Within DFT (r2SCAN), Li2TiS2 in P-3m1 is found to have an atomic volume of 15.7 Å³ per atom.
Mo2PoSe4 in P-3m1 was studied in r2SCAN+rVV10, where its atomic volume equals 22.8 Å³ per atom.
SrZn2As2 in I4/mmm (spin-restricted) was studied in DFT (r2SCAN), where its atomic volume equals 21.7 Å³ per atom.
Within DFT (r2SCAN), Tl2PbS2 in R-3m is found to have an atomic volume of 29.5 Å³ per atom.
Within DFT (r2SCAN), ZrTaB2 in Amm2 is found to have an atomic volume of 12.3 Å³ per atom.
Na6SnSb in P-6m2 was studied in DFT (PBEsol), where its atomic volume equals 29.7 Å³ per atom.
Within r2SCAN+rVV10, Hg4ZrCl5 in Amm2 is found to have an atomic volume of 29.6 Å³ per atom.
MnCl3 in Cc was studied in r2SCAN+U, where its atomic volume equals 24.1 Å³ per atom.
CsSnI3 in P4/mbm was studied in r2SCAN+rVV10, where its atomic volume equals 45.9 Å³ per atom. Measurements on CsSnI3 (Pnma) find a volume of 43.59 Å³/atom (300 K, diffraction).
Within r2SCAN+rVV10, ordered BaGe2.5Si0.5 in Amm2 is found to have an atomic volume of 25.1 Å³ per atom.
NaIrSeS in P3m1 was studied in DFT (r2SCAN), where its atomic volume equals 19.3 Å³ per atom.
Within DFT (r2SCAN), LiCaSb in P63/mmc is found to have an atomic volume of 24.8 Å³ per atom.